Computed values

InAlO3 (C2/m) was studied in DFT-PBEsol, where its mean bond length at the Al site for 4-fold coordination equals 1.791 Å. Within PW91, an InGa5P3As3(10-10) slab (P31m) (6.0 Å thick film) (remark: doubtful: it includes the strain energy of another functional's geometry) is found to have a surface energy per unit area of 0.6 J/m². Vanadium replacing Ta in TaSiC2 (P6_3mc) (1 of 8 replaced) was studied in DFT-PBE, where its D(E) averaged from about 0.4 eV below to about 0.4 eV above E_F equals 0.364 states/eV per atom. Within rev-vdW-DF2, Bi substituting for Te (next to 3 Mo) in WMoTe4 (P-6m2) (6.25% Bi) is found to have a lattice parameter along the a axis of 3.532 Å, a lattice parameter c of 14.07 Å, a ⟨d_NN⟩ (dopant site, 3-fold coordination) of 2.878 Å and a lattice volume change on a per-atom basis of -0.342 %. Within revPBE, NbW3O8 (C222) is found to have a cell volume per atom of 11 Å^3/atom. Within DFT-PBEsol, the point defect V_Sb^0 in BSbO4 (I-4) (24-atom supercell, elemental reference states) is found to have an E_form of 10.6 eV. Within PBE+D3(BJ), the point defect Cl_S (site 1 of 4) in ordered In0.25Ga0.75S (P3m1) (25% Cl doping) is found to have a computed E_LUMO − E_HOMO of 0.000 eV. Within MACE-MPA-0+D3(BJ) (machine-learned potential), a sheet of ordered Sb2S1.5Se1.5 (Pmc2_1) (1L) is found to have an energy of cleavage of 0.6 J/m². Within hybrid DFT (HSE06), a sheet of SnPtS4 (C2/m) (2 monolayers) is found to have a valence band maximum below the vacuum level of 6.7 eV. Within PET-MAD-S 1.6 (machine-learned potential), the point defect Te_Sb (next to 1 Ga and 3 In) in In2GaAsSb2 (P3m1) (1 of 12 replaced) is found to have a substitution energy of -0.3 eV. Mg3SSe2 (P3m1) was studied in DFT (r2SCAN), where its cell volume per atom equals 25 Å^3/atom. Within DFT-PBEsol, a FeCo2(001) slab (Cmcm) (8.1 Å thick film) is found to have a magnetic moment of 1.9 Bohr magnetons per atom. The point defect La_Ba in trigonal BaSi2 (1 of 9 replaced) was studied in DFT (LDA) (remark: doubtful: it includes the strain energy of another functional's geometry), where its substitution energy equals -0.4 eV. a wurtzite ZnO(10-10) slab (P6_3mc) (5.7 Å thick film) was studied in DFT (r2SCAN), where its valence band maximum below the vacuum level equals 6.1 eV. When the (10-10) surface of ZnO (P63mc) is measured, the ionisation energy is 8 eV ((10-10) face). an ordered Hf0.5Zr0.5O2(100) slab (Pmmn) (7.1 Å thick film) was studied in DFT (r2SCAN), where its computed minimum direct band gap equals 4.108 eV. Within SevenNet-0 (machine-learned potential), TaNbN2 (P-6m2) is found to have a c44 of 142.9 GPa.